formula	space group	system	functional	theoretical bandgap [eV]	observed
RbTlBa₂Br₆	R3	-	SOGGA11-X	6.62	-
NbO	Pm-3m	+1% uniaxial strain along [111], other dimensions held	HSE12s	0.00	unstrained NbO (Pm-3m): band gap = 0 eV (a metal, no gap)
NbWMoSi₆	Fmm2	-	DFT (r2SCAN)	0.00	-
TeS2	C2	-	HSE06+D3	2.18	-
PbAt₂	Cmc2₁	-	BEEF-vdW	1.90	-
B19 TiAu martensite	-	biaxial ε_∥ = -3%, (100) plane	DFT (LDA)	0.00	-
tantalum pentoxide	Pmmn	-	DD-r2SCANH	4.55	Ta2O5 (phase not stated): band gap = 4.0 eV (approximate)
IrO2	P42/mnm	+1.12% shear strain between [100] and [001]	hybrid DFT (HSE06)	0.00	unstrained IrO2 (rutile, P42/mnm): band gap = 0 eV (metallic, no gap)
BaPdTe	F4̄3m	-	r2SCAN0	2.40	-
CdZn₅SSe₅	Cm	-	DD-r2SCANH	2.82	-
ZnAlSbTe	R3m	-2% uniaxial strain along [1-100]	LAK	1.75	-
TiP-type molybdenum monocarbide	-	under 4 GPa	DFT (PBEsol)	0.00	MoC (NaCl type, Fm-3m) at ambient pressure: band gap = 0 eV (a metal, no gap)